[PBEsol] TaW6 (space group C2/m), biaxial ε_∥ = -2.4%, (001) plane (remark: doubtful: the k-mesh, or the interpolation on it, may be too coarse): density of states within about 0.2 eV of the Fermi level = 0.401 states/eV per atom
[PBE] LiFe6Ge3Si (space group R3m), -1.2% axial strain in the [0001] direction: volume = 12.6 Å³/atom
[PBEsol] B2 ZrRu (space group Pm-3m), at 2 GPa: density of states within about 0.2 eV of the Fermi level = 0.297 states/eV per atom, melting point = 2390 K; vs expt.: ZrRu (Pm-3m) at ambient pressure: melting point = 2130 °C
[LDA] Rb2PdC2 (space group P-3m1), lattice parameters set to K2PdC2 values: lowest optical phonon at the zone centre (negative if imaginary) = 47.34 cm⁻¹, mean electronic relative permittivity = 5.492, long-wavelength refractive index (mean over directions) = 2.344
[r2SCAN] CrPbSTe (space group R3m) (remark: not the ground state): calculated band gap = 0.00 eV
[r2SCAN] TaNb3N4 (space group C2/m), at 5 GPa: longest distance from Nb to its first shell of neighbours = 2.344 Å, change in volume = -1.535 %
[r2SCAN] cubic tantalum(IV) carbide: density of states within about 0.2 eV of the Fermi level = 0.296 states/eV per atom, mean Fermi velocity = 10.17 10⁵ m/s
[PBE] alpha-elemental iron: volume = 11.4 Å³/atom; vs expt.: volume = 11.78 Å³/atom (diffraction)
[PBE] FeBr2, sheet, +4% biaxial strain in its plane: density of states within about 0.2 eV of the Fermi level = 1.166 states/eV per atom, spin polarisation near the Fermi level = -100 %, largest spin moment on one atom = 3.519 μB, energy relative to the unstrained cell = 19.37 meV/atom, mean in-plane stress, positive in tension = 1.472 N/m
[PET-OMat-S (machine-learned potential)] β-Sn (space group I41/amd): volume = 28.5 Å³/atom; vs expt.: volume = 27.05 Å³/atom (diffraction)
[PBEsol] SrRuO3 (space group I4/mcm), +1.5% uniaxial strain along [100], other dimensions held: net moment = 0.33 μB/atom; vs expt.: unstrained SrRuO3 (perovskite): saturation moment per atom = 0.32 μB (approximate, ground state)
[GFN1-xTB (tight binding)] γ-copper monoiodide, biaxial ε_∥ = -1.5%, (111) plane: mean electron mass = 0.16 m_e; vs expt.: unstrained CuI (F-43m): electron mass = 0.33 m_e (weighted average over directions)
[PBEsol] SnCdGe2N4 (space group Cm) (remark: doubtful: the gap is so narrow that the bands may be inverted): hole mass (harmonic mean over directions) = 0.748 m_e
[rSCAN] BaSrTi2O6 (BST 50/50) (space group Fm-3m): energy of formation = -3.46 eV/atom
[optB88-vdW] RuCuAl4 (space group I422): density of states within about 0.2 eV of the Fermi level = 0.517 states/eV per atom
[PBEsol] Sr3Ru2O5Br2 (space group I4/mmm), biaxial ε_∥ = +1.5%, (001) plane: strain normal to the (001) plane = -3.443 %
[r2SCAN] TaNbN2 (space group P3m1): density of states within about 0.2 eV of the Fermi level = 0.226 states/eV per atom, mean Fermi velocity = 3.355 10⁵ m/s
[revPBE] RbAg3O2 (space group P-3m1): energy of formation = -0.40 eV/atom
[LDA] SnSi5 (space group P3m1): volume = 21.5 Å³/atom
[r2SCAN] FeB-type titanium monosilicide, -1% axial strain in the [010] direction: volume = 14.7 Å³/atom
[PBE] SnSi5C6 (space group P3m1), +3% axial strain in the [11-20] direction: hole mass (harmonic mean over directions) = 0.616 m_e
[PET-OMat-S (machine-learned potential)] Ge3Si2C3 (space group P3m1): volume = 14.8 Å³/atom
[LDA] B2NP (space group P-6m2): volume = 11.8 Å³/atom
[PBE+D3] CdS (space group P63/mmc): energy of formation = -0.58 eV/atom; vs expt.: CdS (α, wurtzite, P63mc): formation enthalpy = -34.5 kcal/mol (298 K)